First-principles data

Calculations on LiAsF₆ in No. 148 with DFT (PBEsol) yield a length of lattice vector c of 13.19 Å, a crystal density of 3.318 g/cm3 and an average nearest-neighbour interatomic distance of 1.804 Å. Experiment gives it a = 5.016, c = 13.028 Å (powder XRD).